{"compound": "SnSe2O6", "space_group": "P2_1/c", "system": "+2.4% biaxial strain parallel to (100)", "method": "HSE06", "volume [Å3/atom]": 15.8}
{"compound": "Rb4PdPtH4", "space_group": "Cmmm", "method": "PET-MAD-S 1.6 (machine-learned potential)", "volume [Å3/atom]": 23.0}
{"compound": "CoPtW2P4", "space_group": "P-3m1", "method": "r2SCAN", "volume [Å3/atom]": 14.1}
{"compound": "Sn2PbSi5", "space_group": "Cm", "method": "vdW-DF3-opt2", "volume [Å3/atom]": 25.9}
{"compound": "Ti10CdIn", "space_group": "C2/m", "method": "PBEsol", "volume [Å3/atom]": 17.2}
{"compound": "CsRbH2Cl4", "space_group": "I422", "method": "vdW-DF3-opt2", "volume [Å3/atom]": 27.3}
{"compound": "CaNi3Al2", "space_group": "P6/mmm", "system": "at 8 GPa", "method": "SevenNet-l3i5 (machine-learned potential)", "volume [Å3/atom]": 14.2}
{"compound": "K3Ag2AuCl6", "space_group": "C2/m", "method": "HSE06", "volume [Å3/atom]": 38.9}
{"compound": "Ti4AlC2Se", "space_group": "P-6m2", "method": "PBEsol", "volume [Å3/atom]": 13.4}
{"compound": "Ti2N (dititanium nitride)", "space_group": "P-31m", "observed": "Ti2N (I41/amd): volume = 12.58 Å³/atom (diffraction)", "method": "rMS-RPBEl", "volume [Å3/atom]": 12.4}
{"compound": "Ti6AgAl", "space_group": "P-6m2", "method": "r2SCAN", "volume [Å3/atom]": 16.8}
{"compound": "Ni7Al", "space_group": "I4/mmm", "system": "+1.5% biaxial strain parallel to (100)", "method": "PET-OMat-S (machine-learned potential)", "volume [Å3/atom]": 11.1}
{"compound": "kesterite Cu2HgSnS4", "method": "CHGNet 0.3.0 (machine-learned potential)", "volume [Å3/atom]": 21.8}
{"compound": "LuCuGa", "space_group": "P6_3/mmc", "method": "HSE06", "volume [Å3/atom]": 18.5}
{"compound": "Mg3BN3 (magnesium boron nitride)", "space_group": "P4/mmm", "system": "pressurized to 8 GPa", "observed": "Mg3BN3 (P63/mmc) at ambient pressure: volume = 12.46 Å³/atom (diffraction)", "method": "PBEsol", "volume [Å3/atom]": 10.0}
{"compound": "SrOs2O6", "space_group": "P-31m", "system": "+1% biaxial strain parallel to (0001)", "method": "SevenNet-l3i5 (machine-learned potential)", "volume [Å3/atom]": 14.5}